DFT results

| Formula | Symmetry | Theory | Calculated band gap [eV] | lab value |
|---|---|---|---|---|
| Ba5Pb2Te4 | R-3m | HSE06 with spin-orbit coupling | 0.46 | - |
| LaBiFe2O6 | R3, No. 146 | r²SCAN | 1.72 | LaBiFe2O6 (orthorhombic perovskite, Pnma): band gap 2.17 eV (ceramic, UV-Vis-NIR diffuse reflectance) |
| molybdenum dinitride (MoN2) | P-6m2, No. 187 | r²SCAN | 1.04 | - |
| MgTiO2 | P-1, No. 2 | HSE06 | 1.56 | - |
| Al2GeSb2 | P21 | r2SCAN+rVV10 | 1.04 | - |
| SnSb2O7 | C2/c, No. 15 | r2SCAN+rVV10 | 1.50 | - |
| Al2CS | P-3m1, No. 164 | HSE06 | 3.36 | - |
| SrYMgZr2N5 | R3m, No. 160 | r²SCAN | 1.01 | - |
| Bi2IrO5 | P2_1/c, No. 14 | r2SCAN+rVV10 | 0.00 | - |
| CaIn4I6 | P4/mnc, No. 128 | HSEsol | 1.81 | - |
| K3W2Br9 | P6_3/m, No. 176 | HSEsol | 2.03 | - |
| LiCuIn2Te4 | P2221 | r2SCAN+rVV10 | 0.99 | - |